DFT results

We ran PBEsol on ScGaAlN3 [Imm2] (-3% biaxial strain in the (001) plane, other dimensions held) and found that its calculated Eg (direct) is 1.717 eV.
We ran r2SCAN50 on Cd3BAsO3 [P63/mmc] and found that its calculated Eg (direct) is 1.772 eV.
We ran M08-SO on chalcopyrite ZnSnAs2 [I-42d] (-0.8% [001] uniaxial strain) and found that its calculated Eg (direct) is 1.913 eV. Experiment gives unstrained ZnSnAs2 (I-42d) a band gap of 0.75 eV.
We ran HSE06 on trigonal ScCuSSe [P3m1] and found that its calculated Eg (direct) is 2.355 eV and its harmonic mean of the directional hole effective masses is 0.619 m_e.
We ran evGW0@r2SCAN on calcite CaCO3 [R-3c] (under biaxial strain of +1.5% in the (10-10) plane) and found that its calculated Eg (direct) is 8.699 eV.
When orthorhombic AuAlS2 [Pccm] is calculated with evGW@r2SCAN, the calculated Eg (direct) is 2.734 eV.
When monoclinic KNaLi2Be4P4 [C2/m] is calculated with HSE06, the calculated Eg (direct) is 2.193 eV.
When trigonal Li2SrPbSb2 [P-3m1] is calculated with PBEsol+D3(BJ), the calculated Eg (direct) is 0.619 eV.
When trigonal TlSbTeO6 [P312] is calculated with HSE06, the calculated Eg (direct) is 3.525 eV.
When tetragonal Ba3Sc2Cu2O5S2 [I4/mmm] is calculated with HSE06, the calculated Eg (direct) is 3.054 eV. Experiment gives it a band gap of 3.24 eV (powder, diffuse reflectance).
We ran HSE06 on Al4P2AsSb [Amm2] (-1.5% biaxial strain in the (001) plane) and found that its calculated Eg (direct) is 1.258 eV.
We ran optB88-vdW on Ba4Se3Te [Pmmm] (on the lattice of Pb4Se3Te) and found that its calculated Eg (direct) is 1.208 eV.
We ran WC on monoclinic Mg2Cd2STe3 [Cm] (at 1.5 GPa) and found that its calculated Eg (direct) is 1.397 eV.
We ran r2SCANh on α-CdP2 and found that its calculated Eg (direct) is 2.458 eV. Measurements on CdP2 (P43212) find a band gap of 2.02 eV (single crystal, 293 K).
When cubic KTaO3 (+1.5% [110] uniaxial strain) is calculated with PBEsol, the calculated Eg (direct) is 2.614 eV. As measured, unstrained KTaO3 (Pm-3m) has a smallest direct gap of 4.15 eV (295 K, spectroscopic ellipsometry).
When wurtzite CdS [P63mc] (under uniaxial strain of +2% in the [11-20] direction, other dimensions fixed) is calculated with vdW-DF-C09, the calculated Eg (direct) is 1.151 eV. Measurements on unstrained CdS (greenockite, P63mc) find a band gap of 2.4 eV.